[SevenNet-l3i5 (machine-learned potential)] ilmenite-type NbNaO3 in No. 148, biaxially strained by -2% in the (0001) plane: volume = 13.1 Å³ per atom [experimental value: unstrained NbNaO3 (R-3): volume = 12.83 Å³/atom (diffraction)]
[rev-vdW-DF2] tetragonal intermetallic Pt2Al3 in No. 139: energy of formation = -0.82 eV per atom [experimental value: Pt2Al3 (P-3m1): formation enthalpy = -475 kJ/mol (quoted from the de Boer and Pretorius compilations)]
[r²SCAN] cubic intermetallic CuIn2 in No. 225: density of states within about 0.2 eV of the Fermi level = 0.324 states/eV per atom, mean Fermi velocity = 13.11 10⁵ m/s
[GGA-PBEsol] hexagonal intermetallic CuSn in No. 191: lowest optical phonon at the zone centre (negative if imaginary) = 27.54 cm⁻¹
[GGA-PBEsol] cubic intermetallic Au7Sn in No. 225: density of states within about 0.2 eV of the Fermi level = 0.307 states/eV per atom
[HSE06] orthorhombic Sr2HfO4 (strontium hafnium oxide) in No. 55, biaxially strained by +1.5% in the (001) plane: lattice constant a = 6.125 Å, lattice constant b = 10.42 Å, lattice constant c = 3.328 Å, density = 6.530 g/cm³, mean distance to the nearest neighbour = 2.219 Å, shortest distance from O to its first shell of neighbours = 2.073 Å
[HSE06] triclinic CsSnGaF6 (cesium tin gallium fluoride) in No. 1, uniaxial strain ∥ [001]: -3.6% (remark: doubtful: this method may have relaxed the cell to another structure than the given one; without LO-TO splitting): top optical phonon = 571 cm⁻¹
[mBJ] tetragonal ordered Ge0.2Si0.8C in No. 82 (remark: doubtful): mean electron mass = 0.33 electron masses
[GGA-PBEsol] trigonal Cs3F2Cl in No. 164: energy of formation = -2.43 eV per atom
[MACE-MPA-0 (machine-learned potential)] rhombohedral ordered Hg0.8Zn0.2S0.8Se0.2 in No. 160, at the lattice parameters of Cd4ZnS4Se (remark: without LO-TO splitting): top optical phonon = 291 cm⁻¹
[GAM] tetragonal SrCoRuGe2 (strontium cobalt ruthenium germanide) in No. 119: energy of formation = -0.12 eV per atom
[EAM (force field)] trigonal intermetallic Ta3W2Mo in No. 156: elastic constant C44 = 93.39 GPa, Poisson's ratio (Hill average) = 0.316, longitudinal speed of sound in a polycrystal = 4.729 km/s, transverse speed of sound in a polycrystal = 2.453 km/s, elastic Debye temperature = 319.4 K